CuSc16Ge7Se32 in P-43m / HSEsol / computed electronic band gap 0.00 eV
Mg2CdZn2Se5 in Imm2 / r2SCAN / calculated density 4.52 g/cm³ / decomposition energy ΔEd (compound minus competing phases) 13 meV atom⁻¹ / cohesive energy Ec 3.08 eV atom⁻¹
RuAsTe in P21/c / HSE06 / computed lowest direct bandgap 1.85 eV / computed E_gap with SO coupling 1.60 eV
MnRhGe in Pnma, (100) surface / r2SCAN / work function Φ 4.08 eV
Zn8HfTi7F48 in R-3 / r²SCAN0 / computed electronic band gap 7.75 eV
Y2Cd in I4/mmm / r²SCAN+rVV10 / calculated density 5.67 g/cm³ / decomposition energy ΔEd (compound minus competing phases) 28 meV atom⁻¹ / cohesive energy Ec 3.59 eV atom⁻¹ / DOS at EF 0.68 per eV per atom
(110)-oriented Mn2FeSi surface in F-43m / PET-MAD, on structures that it relaxed and DFT didn't (remark: on (110), with the saddle 0.76 eV below the gas) / dissociative adsorption barrier of gas-phase N2 (MLIP, on MLIP-relaxed structures) 0.00 eV
Nb2WSe2S4 in Cm / rev-vdW-DF2 / computed electronic band gap 0.00 eV
ZrRu3C in Pm-3m / r2SCAN / γ (most stable face and termination) 2.34 J/m2 / work function Φ for the most stable facet and termination 5.02 eV
delta-TiN / r²SCAN+rVV10 / V/N 9.4 Å^3/atom [observed: volume = 9.51 Å³/atom (diffraction)]
triclinic BiNiO3 / r²SCAN+U+rVV10 / modulus of rigidity (G) 67 GPa / Young's modulus E 173 GPa
L12 VAl3 in Pm-3m / r2SCAN / total magnetic moment per atom 0.00 μB/atom
MnCo2Ga8 in Cmmm / r2SCAN / modulus of rigidity (G) 54 GPa / Young's modulus E 135 GPa
PrNi in Cmcm / r2SCAN / V/N 22.2 Å^3/atom [observed: volume = 22.06 Å³/atom (diffraction)]
Mg2CdSeS2 in Cmc21 / r²SCAN+rVV10 / calculated density 3.45 g/cm³ / decomposition energy ΔEd (compound minus competing phases) 59 meV atom⁻¹ / cohesive energy Ec 3.62 eV atom⁻¹
ZnInAsTe in Pmm2 / r²SCAN+rVV10 / heat of formation -0.41 eV atom⁻¹
SrMn2F6 in P-31m / r²SCAN+U / elongation of the crystal's equilibrium form 1 / flatness of the Wulff construction 1.12 / average surface energy of the equilibrium crystal shape 0.50 J/m2 / ΔEf (5 nm particle) -3.287 eV atom⁻¹ / degree of sphericity of the equilibrium crystal habit 0.917
(221)-oriented Rh3BiH surface in Pm-3m / r2SCAN / E_surf 1.33 J/m2
CaAl2O4 in P21/m / r²SCAN (on a learned potential's structures, which DFT didn't relax again where its forces were small, with any size correction from that potential's own relaxations) / lowest energy barrier for long-range migration of interstitial H 0.558 eV
Pb2SiSe4 in P21/c / HSE06 / computed lowest direct bandgap 2.21 eV / computed E_gap with SO coupling 1.94 eV
monoclinic LaCu6 / r2SCAN / V/N 14.9 Å^3/atom [observed: volume = 15.26 Å³/atom (diffraction)]
(151)-oriented MgZr2In3 surface in Cmmm / r2SCAN / E_surf 1.24 J/m2
W3TeO12 in P1 / r2SCAN / heat of formation -1.95 eV atom⁻¹
Cu16Al15SbSe16S16 in C2, (021) surface / r2SCAN / E_surf 0.50 J/m2
(122)-oriented Fe7Co4Ga surface in P-1 / r2SCAN / E_surf 2.43 J/m2
Ba2BiIrO6 in R-3 / r²SCAN+rVV10 / total magnetic moment per atom 0.00 μB/atom
Heusler Ni2ZrSn / r2SCAN / calculated density 8.85 g/cm³ / decomposition energy ΔEd (compound minus competing phases) 76 meV atom⁻¹ / cohesive energy Ec 5.06 eV atom⁻¹ / DOS at EF 0.51 per eV per atom [observed: density = 8.82 g/cm³ (MnCu2Al type (Heusler), X-ray density, X-ray powder diffraction)]
HfS3 in P21/m, (001) surface / r²SCAN+rVV10 / E_surf 0.17 J/m2
AgCu3In4Te8 in P1, interstitial sulfur / the study of a defect (r²SCAN+rVV10, against HSE06's band edges) / E_f(defect) at EF = (EV + EC)/2 for the most favorable chemical potentials 1.63 eV / midgap interstitial formation energy E_form relative to the elemental phase 1.03 eV
CuAu-I-type MnPd / r2SCAN / modulus of rigidity (G) 74 GPa / Young's modulus E 188 GPa
chalcopyrite ZnSiAs2 in I-42d, elements: As and Si / r2SCAN / minimum As/Si site-exchange energy 1.78 eV
Dy2Co2Ga in Immm / r2SCAN (remark: 4f moments left out) / total magnetic moment per atom 0.47 μB/atom